Relaxed structures from a DFT study of Co on Zr's site in Pb2ZrTiO6 (R3m)

They can include metastable forms and reference structures, such as a clean host or a free molecule. Learned potentials proposed many of the starting structures, and made any amorphous part.

A periodic cell (CoO36Pb12Ti6Zr5, charge +4, net moment 3 μB), relaxed in HSE06 with forces of up to 0.15 eV/Å left:
60
Lattice="5.7339 -6.621 -4.7477 -2.867 8.2762 -4.7477 5.7339 6.621 4.7477" pbc="T T T"
O 4.529 2.797 -7.822
O 3.063 0.159 -7.688
Ti 2.729 1.559 -6.18
O 4.423 1.008 -5.473
O 7.236 5.81 -5.37
O 1.551 5.999 -5.36
O 2.81 3.271 -5.257
O 4.409 5.691 -5.349
O 5.558 -1.704 -5.186
Pb 5.534 3.359 -4.93
Pb 0.09 3.242 -4.728
Zr 5.777 0.113 -3.923
Zr 2.82 5 -3.866
Zr 8.617 4.973 -3.882
O 1.34 9.171 -3.178
O 3.186 -3.125 -2.865
O 3.92 -0.209 -2.946
O 0.632 1.571 -2.878
O 5.944 1.864 -2.946
O 4.411 4.176 -2.917
O 3.027 6.83 -2.854
O 7.124 -0.971 -2.826
O 1.298 4.25 -2.799
O 7.298 9.05 -2.826
O 4.085 9.379 -2.766
O 7.118 4.261 -2.708
Pb 0.013 6.916 -2.562
Pb 8.6 1.767 -2.455
Pb 5.665 6.349 -2.534
Pb 5.773 -3.288 -2.426
Pb 2.504 11.155 -2.409
Pb 2.641 1.381 -2.198
Ti 5.81 3.267 -1.599
Ti 2.758 -1.825 -1.484
Ti 8.558 -1.488 -1.429
Ti -0.058 3.441 -1.445
Ti 3.008 8.154 -1.384
O 4.132 2.207 -0.852
O 10.099 2.362 -0.582
O 1.566 2.57 -0.554
O 1.487 7.378 -0.611
O 2.58 0.018 -0.517
O 7.137 2.542 -0.533
O 5.534 4.893 -0.541
O 7.288 7.227 -0.526
O 2.682 9.895 -0.546
O 4.496 12.184 -0.453
O 8.521 -0.026 -0.405
O 4.366 7.571 -0.402
Pb 5.618 0.048 -0.134
Pb 2.812 4.791 -0.142
Pb 8.587 4.995 -0.047
Co 2.84 1.665 0.674
Zr 5.696 6.371 0.92
Zr 8.633 1.686 0.951
O 3.237 3.196 1.533
O 4.35 10.452 1.893
O 7.126 5.441 1.954
O 4.096 5.835 1.957
Pb 5.676 6.641 4.65

A periodic cell (CoO36Pb12Ti6Zr5, charge +4, net moment 1 μB), relaxed in DD-RSH-CAM with forces of up to 0.14 eV/Å left:
60
Lattice="5.7339 -6.621 -4.7477 -2.867 8.2762 -4.7477 5.7339 6.621 4.7477" pbc="T T T"
O 3.084 0.313 -8
O 4.441 2.72 -7.659
Ti 2.786 1.672 -6.128
O 4.368 0.932 -5.448
O 4.334 5.698 -5.335
O 1.429 5.958 -5.34
O 2.753 3.245 -5.17
O 7.104 5.755 -5.201
O 5.631 -1.806 -5.114
Pb 5.621 3.467 -4.956
Pb 0.086 3.194 -4.705
Pb 5.971 -6.12 -4.479
Zr 5.677 0.184 -3.91
Zr 8.619 4.984 -3.941
Zr 2.851 5.009 -3.799
O 1.368 9.144 -3.111
O 3.158 -3.185 -2.946
O 7.09 -0.849 -2.868
O 0.711 1.515 -2.936
O 5.941 1.896 -2.942
O 4.452 4.182 -2.917
O 3.912 -0.235 -2.831
O 2.978 6.79 -2.833
O 7.356 9.081 -2.839
O 1.353 4.158 -2.72
O 7.143 4.281 -2.706
O 4.205 9.208 -2.732
Pb 0.006 7.159 -2.629
Pb 5.722 6.452 -2.506
Pb 2.703 11.243 -2.509
Pb 5.709 -3.165 -2.388
Pb 8.578 1.581 -2.432
Pb 2.65 1.356 -2.131
Ti 5.844 3.344 -1.651
Ti 2.683 -1.908 -1.548
Ti 0.031 3.48 -1.509
Ti 8.64 -1.595 -1.366
Ti 2.987 8.205 -1.368
O 4.13 2.162 -0.798
O 2.136 -0.176 -0.642
O 10.385 1.964 -0.597
O 5.618 4.904 -0.576
O 7.291 7.234 -0.639
O 1.483 7.358 -0.588
O 4.4 12.009 -0.615
O 1.528 2.419 -0.487
O 7.225 2.549 -0.54
O 2.701 9.879 -0.533
O 8.483 -0.05 -0.43
O 4.323 7.529 -0.385
Pb 5.663 0.028 -0.056
Pb 8.517 4.967 -0.099
Pb 2.607 5.072 -0.022
Co 2.905 1.785 0.708
Zr 8.576 1.607 0.921
Zr 5.702 6.369 0.895
O 7.15 5.352 1.78
O 3.016 3.494 1.886
O 4.128 5.794 1.986
O 4.374 10.441 1.984

A periodic cell (CoO36Pb12Ti6Zr5, charge +4, net moment 5 μB), relaxed in DD-RSH-CAM with forces of up to 0.11 eV/Å left:
60
Lattice="5.7339 -6.621 -4.7477 -2.867 8.2762 -4.7477 5.7339 6.621 4.7477" pbc="T T T"
Pb 2.991 2.014 -9.233
O 4.136 2.701 -7.591
Ti 2.877 1.731 -6.146
O 4.384 0.937 -5.425
O 4.325 5.734 -5.328
O 7.125 5.759 -5.303
O 1.393 5.977 -5.348
O 2.693 3.278 -5.168
O 5.701 -1.803 -5.104
Pb 5.855 3.473 -4.875
Pb 0.261 3.161 -4.717
Zr 5.623 0.157 -3.899
Zr 8.741 4.887 -3.89
Zr 2.928 5.027 -3.817
O 8.712 6.863 -3.259
O 1.228 9.077 -3.129
O 3.146 -3.176 -2.958
O 6 1.891 -2.973
O 7.12 -0.789 -2.874
O 0.73 1.542 -2.936
O 4.436 4.145 -2.872
O 2.876 6.801 -2.852
O 7.144 4.305 -2.833
O 7.221 9.006 -2.816
O 4.136 9.197 -2.757
O 3.925 -0.189 -2.711
O 1.372 4.176 -2.736
Pb 6.001 6.514 -2.554
Pb 0.123 7.016 -2.573
Pb 5.716 -3.192 -2.401
Pb 8.429 1.563 -2.441
Pb 2.748 11.433 -2.437
Pb 2.653 1.368 -2.062
Ti 2.702 -1.886 -1.566
Ti 5.648 3.3 -1.619
Ti 0.077 3.468 -1.498
Ti 8.657 -1.577 -1.382
Ti 3.029 8.215 -1.405
O 4.279 2.251 -0.857
O 7.298 7.276 -0.684
O 4.364 12.023 -0.693
O 2.085 -0.16 -0.605
O 7.277 2.562 -0.561
O 5.736 4.892 -0.576
O 1.478 7.336 -0.612
O 10.476 1.97 -0.543
O 1.651 2.491 -0.513
O 2.677 9.862 -0.525
O 8.53 -0.029 -0.447
O 4.317 7.498 -0.416
Pb 8.353 4.836 -0.194
Pb 2.588 5.156 -0.056
Pb 5.631 0.033 -0.036
Zr 8.541 1.606 0.929
Co 2.792 1.796 0.897
Zr 5.706 6.407 0.869
O 7.145 5.366 1.769
O 2.849 3.414 1.908
O 4.158 5.747 1.946
O 4.399 10.495 2.037

A periodic cell (CoO36Pb12Ti6Zr5, charge +3), relaxed in DD-RSH-CAM with forces of up to 0.14 eV/Å left:
60
Lattice="5.7339 -6.621 -4.7477 -2.867 8.2762 -4.7477 5.7339 6.621 4.7477" pbc="T T T"
O 4.356 2.626 -7.817
Pb 3.108 4.769 -7.199
Ti 2.734 1.614 -6.195
O 7.27 5.673 -5.52
O 4.334 0.952 -5.417
O 4.44 5.716 -5.357
O 2.897 3.328 -5.288
O 1.502 5.863 -5.331
O 5.632 -1.774 -5.164
Pb 3.026 -1.526 -4.802
Pb 5.464 3.294 -4.821
Pb 5.773 -6.402 -4.742
Zr 5.93 0.041 -3.932
Zr 2.772 4.97 -3.866
Zr 8.586 5.026 -3.865
O 5.917 1.841 -2.972
O 1.329 9.082 -3.009
O 2.998 -3.009 -2.923
O 4.124 -0.308 -2.915
O 1.273 4.119 -2.862
O 4.361 4.169 -2.898
O 3.024 6.821 -2.909
O 8.599 6.79 -2.882
O 7.237 -0.922 -2.78
O 7.047 4.275 -2.783
O 7.226 9.189 -2.787
O 3.91 9.624 -2.829
O 1.574 -0.607 -2.679
Pb -0.165 7.145 -2.635
Pb 8.805 1.759 -2.478
Pb 5.655 6.292 -2.494
Pb 2.221 10.914 -2.273
Pb 2.839 1.172 -2.143
Ti 5.857 3.215 -1.596
Ti -0.056 3.458 -1.58
Ti 8.548 -1.462 -1.453
Ti 2.815 -1.854 -1.41
Ti 2.937 8.08 -1.449
O 4.28 2.191 -0.788
O 1.612 2.265 -0.797
O 7.2 2.541 -0.609
O 1.496 7.357 -0.628
O 4.336 7.474 -0.563
O 10.075 2.43 -0.54
O 5.568 4.884 -0.502
O 2.738 9.832 -0.486
O 4.412 12.259 -0.479
O 2.881 -0.1 -0.406
O 8.563 -0.03 -0.396
O 7.24 7.442 -0.446
Pb 5.619 0.019 -0.104
Pb 3.103 4.723 -0.106
Pb 5.718 9.828 -0.024
Co 2.913 1.572 0.611
Zr 8.607 1.793 0.901
Zr 5.707 6.545 0.944
O 3.227 3.167 1.549
O 5.604 8.367 1.808
O 4.145 5.777 1.891
O 4.283 10.661 1.974

A periodic cell (CoO36Pb12Ti6Zr5, charge +3, net moment 4 μB), relaxed in DD-RSH-CAM with forces of up to 0.14 eV/Å left:
60
Lattice="5.7339 -6.621 -4.7477 -2.867 8.2762 -4.7477 5.7339 6.621 4.7477" pbc="T T T"
O 4.248 2.538 -7.675
Ti 2.742 1.658 -6.232
O 7.304 5.704 -5.517
O 4.314 0.883 -5.41
O 4.455 5.698 -5.361
O 1.537 5.856 -5.385
O 2.898 3.32 -5.286
O 5.578 -1.743 -5.2
Pb 3.076 -1.471 -4.886
Pb 5.453 3.31 -4.864
Pb 5.661 -6.444 -4.776
Zr 5.908 0.031 -3.873
Zr 2.775 4.942 -3.855
Zr 8.565 5.007 -3.863
O 3.069 -2.961 -2.968
O 5.952 1.845 -3.009
O 4.362 4.167 -2.923
O 3.025 6.799 -2.918
O 8.64 6.778 -2.907
O 4.126 -0.318 -2.849
O 1.27 4.163 -2.833
O 7.029 4.304 -2.811
O 1.476 9.021 -2.815
O 7.215 9.186 -2.819
O 3.999 9.764 -2.834
O 7.209 -0.957 -2.749
O 1.566 -0.527 -2.629
Pb 8.843 1.713 -2.543
Pb 5.617 6.366 -2.483
Pb -0.22 6.811 -2.518
Pb 5.787 -3.347 -2.402
Pb 2.363 10.967 -2.241
Pb 2.858 1.199 -2.042
Ti 5.883 3.218 -1.646
Ti -0.018 3.423 -1.599
Ti 2.813 -1.821 -1.46
Ti 8.556 -1.481 -1.46
Ti 2.818 8.061 -1.456
O 4.319 2.275 -0.885
O 1.512 2.28 -0.814
O 10.08 2.415 -0.588
O 7.222 2.568 -0.636
O 1.49 7.262 -0.602
O 4.335 7.512 -0.613
O 4.392 12.252 -0.593
O 5.565 4.908 -0.496
O 7.213 7.456 -0.514
O 2.776 9.819 -0.456
O 8.601 -0.048 -0.396
O 2.971 -0.119 -0.348
Pb 5.55 -0.01 -0.076
Pb 3.182 4.636 -0.142
Pb 5.613 9.788 -0.122
Zr 8.614 1.838 0.831
Co 2.8 1.453 0.946
Zr 5.722 6.568 0.898
O 3.38 3.178 1.601
O 5.559 8.41 1.754
O 4.151 5.85 1.888
O 4.294 10.721 1.954

A periodic cell (CoO36Pb12Ti6Zr5, charge +2, net moment 3 μB), relaxed in DD-RSH-CAM with forces of up to 0.13 eV/Å left:
60
Lattice="5.7339 -6.621 -4.7477 -2.867 8.2762 -4.7477 5.7339 6.621 4.7477" pbc="T T T"
O 4.209 2.475 -7.589
Ti 2.797 1.658 -6.153
O 5.623 -1.625 -5.372
O 1.408 5.831 -5.353
O 7.128 5.764 -5.375
O 4.24 0.81 -5.312
O 2.795 3.261 -5.252
O 4.292 5.796 -5.314
Pb 3.072 -1.603 -4.858
Pb 5.723 3.344 -4.785
Pb 0 3.308 -4.724
Pb 8.583 8.267 -4.709
Zr 5.813 0.012 -3.86
Zr 2.851 5.014 -3.89
Zr 8.56 4.968 -3.888
O 4.281 -0.981 -2.923
O 7.233 -1.022 -2.874
O 5.664 1.738 -2.863
O 4.267 4.049 -2.858
O 7.004 4.128 -2.889
O 1.263 4.178 -2.881
O 8.586 6.716 -2.901
O 2.816 6.758 -2.873
O 1.44 9.041 -2.891
O 4.159 9.097 -2.879
O 7.283 9.051 -2.88
Pb 8.795 1.825 -2.456
Pb 3.132 1.86 -2.45
Pb 5.72 -3.112 -2.414
Pb 0.028 6.502 -2.356
Pb 5.802 6.52 -2.38
Pb 2.906 11.549 -2.377
Ti 2.827 -1.805 -1.619
Ti 8.601 -1.573 -1.47
Ti 0.083 3.263 -1.479
Ti 2.929 8.212 -1.451
Ti 5.796 3.291 -1.448
O 1.411 2.546 -0.56
O 4.348 2.496 -0.578
O 7.167 2.479 -0.56
O 10.03 2.484 -0.56
O 5.681 4.971 -0.556
O 1.426 7.401 -0.584
O 7.133 7.419 -0.553
O 2.778 9.895 -0.603
O 4.286 12.319 -0.629
O 2.838 -0.054 -0.519
O 8.596 -0.025 -0.522
O 4.267 7.435 -0.523
Pb 3.045 4.955 -0.061
Pb 5.792 0.078 -0.008
Co 2.836 1.738 0.741
Zr 8.623 1.634 0.881
Zr 5.801 6.592 0.948
O 2.866 3.359 1.849
O 8.593 3.385 1.885
O 4.214 5.735 1.884
O 5.678 8.381 1.892
O 4.264 10.649 1.856
O 7.27 5.737 1.969

A periodic cell (CoO36Pb12Ti6Zr5, charge +2, net moment 7 μB), relaxed in DD-RSH-CAM with forces of up to 0.12 eV/Å left:
60
Lattice="5.7339 -6.621 -4.7477 -2.867 8.2762 -4.7477 5.7339 6.621 4.7477" pbc="T T T"
O 4.232 2.496 -7.642
Ti 2.789 1.642 -6.155
O 5.68 -1.673 -5.352
O 7.108 5.74 -5.364
O 4.239 0.773 -5.312
O 2.842 3.237 -5.256
O 1.397 5.789 -5.331
O 4.281 5.802 -5.314
Pb 3.109 -1.617 -4.846
Pb 5.727 3.362 -4.819
Pb 0.003 3.325 -4.69
Pb 8.567 8.274 -4.737
Zr 5.821 0.01 -3.855
Zr 2.859 5.038 -3.9
Zr 8.57 4.981 -3.897
O 1.28 9.168 -3.078
O 4.314 -1.004 -2.911
O 7.249 -1.018 -2.866
O 5.648 1.744 -2.875
O 4.292 4.072 -2.878
O 7.022 4.118 -2.871
O 8.584 6.727 -2.904
O 2.772 6.766 -2.865
O 7.252 9.032 -2.855
O 4.131 9.097 -2.867
O 1.317 4.098 -2.85
Pb 3.148 1.916 -2.531
Pb 5.749 -3.088 -2.423
Pb 8.819 1.838 -2.449
Pb 0.053 6.575 -2.373
Pb 5.804 6.554 -2.38
Pb 2.84 11.431 -2.429
Ti 2.804 -1.843 -1.606
Ti 8.603 -1.561 -1.457
Ti 5.814 3.315 -1.467
Ti 2.928 8.208 -1.451
Ti 0.121 3.26 -1.436
O 4.301 2.531 -0.611
O 7.15 2.485 -0.554
O 5.675 4.978 -0.556
O 1.405 7.43 -0.595
O 2.761 9.89 -0.609
O 4.295 12.311 -0.596
O 2.815 -0.036 -0.516
O 8.638 -0.021 -0.514
O 1.455 2.479 -0.468
O 10.049 2.493 -0.535
O 4.243 7.431 -0.523
O 7.137 7.41 -0.54
Pb 3.092 4.978 -0.055
Pb 5.656 0.159 0.016
Co 2.861 1.689 0.685
Zr 8.611 1.618 0.895
Zr 5.827 6.584 0.983
O 2.85 3.333 1.857
O 8.579 3.371 1.897
O 4.225 5.722 1.889
O 5.682 8.358 1.938
O 4.272 10.634 1.858
O 7.304 5.762 1.988

A periodic cell (CoO36Pb12Ti6Zr5, charge +1, net moment 2 μB), relaxed in DD-RSH-CAM with forces of up to 0.11 eV/Å left:
60
Lattice="5.7339 -6.621 -4.7477 -2.867 8.2762 -4.7477 5.7339 6.621 4.7477" pbc="T T T"
O 4.278 2.469 -7.681
Ti 2.783 1.613 -6.183
O 5.699 -1.647 -5.344
O 4.278 0.858 -5.339
O 2.854 3.314 -5.32
O 1.448 5.834 -5.34
O 4.311 5.803 -5.322
O 7.137 5.779 -5.34
Pb 5.721 3.326 -4.808
Pb 2.94 -1.624 -4.696
Zr 5.832 0.011 -3.864
Zr 2.852 4.952 -3.871
Zr 8.569 5.043 -3.896
O 7.275 -0.99 -2.86
O 4.249 -0.784 -2.88
O 5.74 1.768 -2.894
O 7.084 4.112 -2.877
O 1.276 4.154 -2.874
O 4.389 4.162 -2.872
O 2.821 6.755 -2.9
O 8.587 6.767 -2.878
O 1.416 8.99 -2.928
O 4.191 9.062 -2.865
O 7.309 9.126 -2.878
Pb 5.644 -3.257 -2.382
Pb 3.021 1.519 -2.438
Pb 8.682 1.948 -2.427
Pb 5.677 6.442 -2.403
Pb 0.028 6.53 -2.334
Ti 0.063 3.27 -1.472
Ti 5.759 3.275 -1.492
Ti 2.816 -1.648 -1.446
Ti 8.564 -1.537 -1.441
Ti 2.936 8.235 -1.441
O 4.348 2.435 -0.636
O 1.409 2.494 -0.555
O 7.188 2.509 -0.569
O 10.041 2.48 -0.572
O 5.697 4.951 -0.552
O 1.433 7.431 -0.592
O 2.78 9.897 -0.619
O 8.593 -0.027 -0.499
O 2.861 0.056 -0.544
O 7.172 7.437 -0.527
O 4.293 7.451 -0.531
O 4.348 12.439 -0.51
Pb 5.787 -0.009 -0.027
Pb 11.425 0.077 -0.024
Pb 2.926 4.762 0.027
Pb 5.69 9.946 0.04
Co 2.871 1.656 0.657
Zr 8.581 1.689 0.945
Zr 5.73 6.599 0.926
O 3.062 3.142 1.7
O 4.283 10.653 1.839
O 8.685 3.448 1.903
O 4.251 5.634 1.913
O 7.266 5.758 1.914
O 5.701 8.369 1.89
Pb 5.477 3.34 2.272

A periodic cell (CoO36Pb12Ti6Zr5, net moment 1 μB), relaxed in DD-RSH-CAM:
60
Lattice="5.7339 -6.621 -4.7477 -2.867 8.2762 -4.7477 5.7339 6.621 4.7477" pbc="T T T"
O 4.387 2.483 -7.769
Ti 2.742 1.602 -6.155
O 5.727 -1.685 -5.262
O 4.295 0.878 -5.349
O 2.892 3.321 -5.318
O 4.331 5.789 -5.339
O 7.121 5.76 -5.321
O 1.453 5.893 -5.282
Pb 2.97 -1.664 -4.682
Pb 5.713 3.338 -4.747
Zr 5.824 0.003 -3.87
Zr 2.8 4.973 -3.888
Zr 8.602 5.064 -3.906
O 1.38 9.112 -3.028
O 7.276 -0.961 -2.852
O 4.231 -0.763 -2.908
O 5.742 1.793 -2.882
O 1.299 4.084 -2.881
O 4.403 4.227 -2.889
O 7.084 4.17 -2.858
O 2.856 6.772 -2.88
O 8.619 6.793 -2.86
O 7.341 9.129 -2.852
O 4.143 9.116 -2.828
Pb 6.004 -3.422 -2.453
Pb 5.662 6.315 -2.464
Pb -0.037 6.929 -2.454
Pb 2.531 11.361 -2.49
Pb 2.92 1.488 -2.418
Pb 8.731 1.933 -2.407
Ti 2.845 -1.725 -1.47
Ti 5.764 3.242 -1.467
Ti 0.043 3.362 -1.455
Ti 8.599 -1.497 -1.409
Ti 2.973 8.207 -1.422
O 2.895 0.04 -0.611
O 1.381 2.476 -0.588
O 4.338 2.488 -0.609
O 10.021 2.496 -0.55
O 5.684 4.963 -0.565
O 1.418 7.481 -0.61
O 2.818 9.912 -0.579
O 8.618 -0.004 -0.465
O 7.172 2.512 -0.536
O 4.266 7.431 -0.501
O 7.179 7.458 -0.48
O 4.364 12.45 -0.476
Pb 5.579 -0.032 -0.055
Pb 0.104 0.161 -0.03
Pb 2.893 4.761 -0.004
Pb 5.686 9.894 0.081
Co 2.875 1.621 0.64
Zr 5.72 6.53 0.946
Zr 8.59 1.656 0.978
O 2.883 3.16 1.709
O 8.64 3.445 1.917
O 4.195 5.616 1.913
O 7.273 5.778 1.917
O 5.648 8.318 1.873
O 4.283 10.633 1.874

A periodic cell (CoO36Pb12Ti6Zr5, net moment 5 μB), relaxed in DD-RSH-CAM with forces of up to 0.11 eV/Å left:
60
Lattice="5.7339 -6.621 -4.7477 -2.867 8.2762 -4.7477 5.7339 6.621 4.7477" pbc="T T T"
O 4.3 2.418 -7.69
Pb 3.142 4.805 -7.213
Ti 2.78 1.629 -6.211
O 5.704 -1.672 -5.287
O 4.282 0.843 -5.335
O 2.902 3.328 -5.323
O 4.299 5.845 -5.348
O 7.119 5.751 -5.348
O 1.451 5.906 -5.268
Pb 2.848 8.058 -4.854
Pb 2.974 -1.646 -4.691
Pb 5.725 3.32 -4.736
Zr 5.815 0.007 -3.892
Zr 2.798 4.932 -3.861
Zr 8.583 5.018 -3.902
O 7.281 -0.91 -2.872
O 4.24 -0.75 -2.884
O 5.72 1.784 -2.881
O 1.299 4.068 -2.868
O 7.073 4.139 -2.876
O 4.402 4.199 -2.888
O 2.91 6.742 -2.905
O 1.433 9.124 -2.916
O 4.143 9.108 -2.854
O 8.603 6.732 -2.844
O 7.277 9.106 -2.848
Pb 5.67 6.35 -2.459
Pb -0.165 6.846 -2.454
Pb 2.958 1.479 -2.386
Pb 8.744 1.891 -2.412
Ti 2.853 -1.705 -1.462
Ti 8.6 -1.521 -1.46
Ti 5.753 3.232 -1.455
Ti 0.044 3.344 -1.457
Ti 2.964 8.236 -1.466
O 1.39 7.536 -0.658
O 1.371 2.475 -0.552
O 4.327 2.496 -0.571
O 7.178 2.518 -0.552
O 10.015 2.501 -0.556
O 5.706 4.966 -0.567
O 2.852 9.928 -0.582
O 8.569 -0.014 -0.508
O 2.895 0.068 -0.547
O 4.273 7.459 -0.524
O 7.186 7.483 -0.507
O 4.354 12.459 -0.502
Pb 0.113 0.147 0.035
Pb 2.922 4.776 0.003
Pb 5.677 9.877 0.051
Co 2.836 1.654 0.73
Zr 5.745 6.572 0.918
Zr 8.574 1.669 0.958
O 2.875 3.232 1.709
O 8.629 3.451 1.915
O 4.228 5.64 1.887
O 7.282 5.796 1.917
O 5.638 8.345 1.869
O 4.293 10.65 1.868
Pb 5.469 3.221 2.302

A periodic cell (CoO36Pb12Ti6Zr5, charge -1), relaxed in DD-RSH-CAM with forces of up to 0.17 eV/Å left:
60
Lattice="5.7339 -6.621 -4.7477 -2.867 8.2762 -4.7477 5.7339 6.621 4.7477" pbc="T T T"
O 4.37 2.508 -7.803
Pb 3.278 4.758 -7.265
Ti 2.763 1.6 -6.178
O 4.295 0.871 -5.359
O 2.892 3.296 -5.319
O 4.345 5.745 -5.334
O 7.103 5.732 -5.324
O 5.738 -1.742 -5.224
O 1.416 5.877 -5.246
Pb 2.961 -1.663 -4.679
Pb 5.736 3.37 -4.73
Zr 5.811 -0.004 -3.889
Zr 2.817 4.98 -3.887
Zr 8.62 5.05 -3.927
O 1.355 9.129 -3.064
O 7.266 -0.929 -2.858
O 4.214 -0.745 -2.906
O 5.721 1.772 -2.868
O 1.326 4.064 -2.87
O 7.098 4.129 -2.867
O 4.402 4.189 -2.869
O 2.88 6.754 -2.879
O 8.583 6.76 -2.874
O 4.171 9.102 -2.837
O 7.295 9.104 -2.843
Pb -0.013 7.137 -2.554
Pb 2.412 11.301 -2.542
Pb 2.883 1.456 -2.432
Pb 8.693 1.928 -2.402
Pb 5.71 6.367 -2.434
Ti 2.872 -1.728 -1.465
Ti 5.715 3.238 -1.478
Ti 0.058 3.353 -1.456
Ti 8.587 -1.512 -1.416
Ti 2.97 8.214 -1.441
O 2.876 0.059 -0.578
O 1.435 2.452 -0.552
O 4.288 2.469 -0.553
O 7.153 2.504 -0.556
O 10.03 2.479 -0.562
O 5.698 4.948 -0.567
O 1.418 7.503 -0.611
O 2.816 9.902 -0.586
O 8.597 -0.021 -0.465
O 7.179 7.436 -0.51
O 4.288 7.453 -0.514
O 4.38 12.456 -0.466
Pb 5.579 0.032 0
Pb 0.135 0.15 0.009
Pb 2.862 4.758 0.026
Pb 5.716 9.903 0.08
Co 2.859 1.642 0.637
Zr 8.601 1.662 0.974
Zr 5.705 6.529 0.954
O 2.863 3.199 1.687
O 8.637 3.451 1.904
O 4.195 5.644 1.916
O 7.278 5.8 1.903
O 5.698 8.317 1.871
O 4.294 10.607 1.867

A periodic cell (CoO36Pb12Ti6Zr5, charge -1, net moment 4 μB), relaxed in DD-RSH-CAM with forces of up to 0.11 eV/Å left:
60
Lattice="5.7339 -6.621 -4.7477 -2.867 8.2762 -4.7477 5.7339 6.621 4.7477" pbc="T T T"
O 4.267 2.417 -7.678
Pb 3.178 4.801 -7.216
Ti 2.805 1.621 -6.213
O 7.12 5.733 -5.355
O 4.343 5.754 -5.351
O 4.292 0.848 -5.339
O 2.884 3.314 -5.325
O 1.426 5.873 -5.268
O 5.717 -1.711 -5.241
Pb 2.947 -1.618 -4.689
Pb 5.722 3.362 -4.734
Pb 2.746 8.293 -4.727
Zr 5.802 -0.002 -3.871
Zr 2.815 4.961 -3.884
Zr 8.61 5.043 -3.92
O 7.27 -0.946 -2.869
O 4.21 -0.751 -2.884
O 5.729 1.777 -2.881
O 1.316 4.069 -2.873
O 7.099 4.124 -2.899
O 4.408 4.187 -2.891
O 2.913 6.728 -2.887
O 8.558 6.739 -2.866
O 1.465 9.036 -2.935
O 4.192 9.104 -2.853
O 7.276 9.114 -2.859
Pb -0.022 7.038 -2.494
Pb 2.51 11.329 -2.513
Pb 2.887 1.476 -2.388
Pb 8.722 1.918 -2.429
Pb 5.679 6.421 -2.434
Ti 2.863 -1.732 -1.468
Ti 5.742 3.249 -1.485
Ti 0.045 3.365 -1.462
Ti 2.92 8.233 -1.475
Ti 8.597 -1.527 -1.441
O 1.377 2.458 -0.57
O 4.345 2.486 -0.575
O 7.175 2.516 -0.569
O 10.017 2.487 -0.575
O 5.718 4.968 -0.583
O 1.425 7.467 -0.596
O 2.837 9.914 -0.595
O 8.608 -0.028 -0.494
O 2.882 0.068 -0.537
O 4.28 7.454 -0.549
O 7.186 7.466 -0.525
O 4.366 12.458 -0.494
Pb 0.093 0.141 0.028
Pb 2.881 4.789 0.018
Pb 5.705 9.867 0.053
Co 2.859 1.612 0.757
Zr 8.596 1.679 0.936
Zr 5.719 6.55 0.917
O 2.867 3.202 1.703
O 8.63 3.458 1.898
O 4.2 5.644 1.879
O 7.281 5.819 1.907
O 5.666 8.331 1.851
O 4.29 10.624 1.856

A periodic cell (CoO36Pb12Ti6Zr5, charge -2, net moment 3 μB), relaxed in DD-RSH-CAM:
60
Lattice="5.7339 -6.621 -4.7477 -2.867 8.2762 -4.7477 5.7339 6.621 4.7477" pbc="T T T"
O 4.142 2.382 -7.595
Ti 2.907 1.68 -6.238
O 5.712 -1.718 -5.26
O 4.273 0.833 -5.324
O 2.823 3.299 -5.309
O 7.124 5.739 -5.33
O 1.437 5.813 -5.303
O 4.307 5.753 -5.321
Pb 2.937 -1.618 -4.697
Pb 0.073 3.248 -4.718
Pb 5.769 3.364 -4.701
Zr 5.786 0.005 -3.883
Zr 2.865 4.98 -3.853
Zr 8.661 5.014 -3.924
O 7.228 -0.933 -2.859
O 4.224 -0.814 -2.9
O 5.725 1.749 -2.887
O 1.32 4.079 -2.876
O 4.387 4.107 -2.885
O 7.103 4.075 -2.92
O 2.806 6.724 -2.878
O 8.486 6.682 -2.856
O 1.478 9.034 -2.883
O 7.185 9.032 -2.887
O 4.183 9.067 -2.871
Pb 0.091 7.027 -2.507
Pb 2.444 11.339 -2.518
Pb 6.013 -3.339 -2.434
Pb 8.697 1.866 -2.43
Pb 5.938 6.664 -2.436
Pb 2.928 1.52 -2.316
Ti 2.865 -1.734 -1.47
Ti 8.604 -1.59 -1.472
Ti 5.742 3.319 -1.499
Ti 0.038 3.361 -1.483
Ti 2.932 8.246 -1.487
O 2.901 -0.042 -0.588
O 10.033 2.436 -0.586
O 1.358 2.457 -0.572
O 4.368 2.511 -0.575
O 7.186 2.506 -0.599
O 5.749 4.966 -0.592
O 1.417 7.455 -0.594
O 4.28 7.471 -0.558
O 7.141 7.463 -0.58
O 2.81 9.909 -0.597
O 8.604 -0.046 -0.536
O 4.364 12.415 -0.495
Pb 5.549 0.061 0.014
Pb 0.069 0.181 0.01
Pb 2.887 4.776 0.055
Co 2.808 1.635 0.818
Zr 8.562 1.679 0.89
Zr 5.741 6.567 0.895
O 5.712 8.335 1.838
O 2.858 3.385 1.868
O 8.63 3.433 1.863
O 4.209 5.701 1.877
O 7.278 5.78 1.872
O 4.304 10.603 1.875
